Hf2TiS6 in C2/m, 2D form, 1-layer slab by HSE06 -> computed bandgap energy 1.5 eV
ScCoTeSe in P3m1, (11-20) surface, 7.4 Å film by LDA -> WF 4.6 eV
(010)-oriented NiAl3 surface in P2_1/m, 4.3-Å-thick slab by PBE -> WF 4.1 eV
CdTiBr5Cl, sheet by HSE03 (remark: doubtful: it includes the strain energy of another functional's geometry) -> mixing energy relative to isostructural CdTiCl6 and CdTiBr6 sheets -1.174 meV/atom
PtCuSn2 in P-3m1 by RPBE -> density of states within about 0.2 eV of the Fermi energy 0.336 states/eV per atom, average Fermi velocity 9.969 10⁵ m/s
orthorhombic GeS in Pnma, 2D form, 1-layer slab by PBE -> EA 3.3 eV; vs observed: GeS (Pnma): electron affinity = 4.11 eV (photoemission ionisation energy minus band gap)
Fe3CoNi2 in Pmmm, Ga on the Ni site, on 1 of 12 sublattice sites by PBE -> density of states within about 0.4 eV of the Fermi energy 0.949 states/eV per atom, spin polarization ratio near the Fermi energy -42.74 %, total spin moment per cell 62.02 μB, maximum site-projected spin moment 2.641 μB
vacancy-ordered double perovskite K2PtBr6 in Fm-3m by HSE06@PBE -> computed min. direct gap 2.149 eV
Ru in Fm-3m, (111) surface, 15.4 Å film by PBE -> average nearest-neighbor distance 2.644 Å, separation of the film's two opposite outermost atomic planes 13.04 Å, minimum distance between any two atoms 2.609 Å
(110)-oriented L10 NiMn surface in P4/mmm, 10.2-Å-thick slab by LDA -> WF 4.4 eV
Sc2GaAlO6 in R3 by PBE -> computed largest Eg near the Fermi energy 4.322 eV, computed ε(lowest unoccupied) − ε(highest occupied) 4.322 eV
In4Se3S in P21 by PBEsol+D3 -> atomic volume 25 Å3/atom
CdZnCl4 in C2/m by PBE+D3(BJ) -> atomic volume 23 Å3/atom
(001)-oriented AuIn4 surface in Ccce, 6.4-Å-thick slab by PBEsol -> WF 4.0 eV
Ir4Pt in I4/m, (110) surface, 12.9 Å film by PBEsol -> density of states within about 0.2 eV of the Fermi energy 1.143 states/eV per atom
KI, slab model of the (001) surface, about 11 Å thick, with cesium in place of the outermost potassium by HSE06@PBE -> ionization energy 5.7 eV
MgZn2S3 in Cc, (010) surface, 5.7 Å film by PBEsol -> EA 2.8 eV
Al3GaN4 in Pm-3m, Se on the N site (next to 6 Al), on 1 of 16 sublattice sites by PBEsol -> unit-cell edge length a 4.201 Å, mean dopant–neighbour distance over the 6 closest atoms 2.317 Å, volume change per atom 7.971 %
Hf4As2O4BrCl in P1 by PBE -> atomic volume 16 Å3/atom
K2Be2AsP in P-6m2, Te on the As site, on 1 of 4 sublattice sites by HSE06 (remark: doubtful) -> total spin moment per cell 0.500 μB, maximum site-projected spin moment 0.028 μB
(10-11)-oriented SnP3 surface in R-3m, 16.3-Å-thick slab by r2SCAN -> density of states within about 0.2 eV of the Fermi energy 0.171 states/eV per atom
Mn3Si in Fm-3m, Ge substituting for Si, 25% Ge by PBEsol (remark: doubtful) -> density of states within about 0.4 eV of the Fermi energy 0.830 states/eV per atom, spin polarization ratio near the Fermi energy 73.57 %, total spin moment per cell 4.169 μB, maximum site-projected spin moment 2.379 μB
(100)-oriented Cu2As surface in P4/nmm, 9.4-Å-thick slab by r2SCAN -> density of states within about 0.2 eV of the Fermi energy 0.300 states/eV per atom
(010)-oriented CoNiSi2 surface in Pmc2_1, 11.5-Å-thick slab by PBE -> WF 3.9 eV
(11-20)-oriented Zn2SSe surface in R3m, 5.9-Å-thick slab by HSE06 -> computed min. direct gap 3.212 eV
AgCu4Al5 in Cm, neutral Cu vacancy (next to 2 Ag, 7 Al and 3 Cu), 30 atoms/cell by PBEsol -> density of states within about 0.4 eV of the Fermi energy 0.213 states/eV per atom
Bi2Sb2Te3S3 in Cm by PBE+D3(BJ) -> atomic volume 29 Å3/atom
Sb2Se2Te in R3m, 2D form, 3-layer by LDA (remark: doubtful: the gap is so narrow that the bands may be crossed or inverted) -> computed min. direct gap 0.158 eV
CoAgCu2Al6 in P3m1, Mg substituting for Cu (next to 3 Ag and 8 Al), 1 in 6 by PBEsol -> substitution energy 2.0 eV
monoclinic Cr5Te8 by PBEsol -> density of states within about 0.4 eV of the Fermi energy 0.419 states/eV per atom, spin polarization ratio near the Fermi energy 58.42 %, maximum site-projected spin moment 2.884 μB
(010)-oriented GaAl2PAs2 surface in Imm2, 18.0-Å-thick slab by PBE+D3(BJ) -> E_surf 1.0 J m⁻²
(001)-oriented Ge2Si3 surface in C2/m, hydrogen-terminated film, 16.0 Å thick by HSE06@PBE -> computed bandgap energy 1.6 eV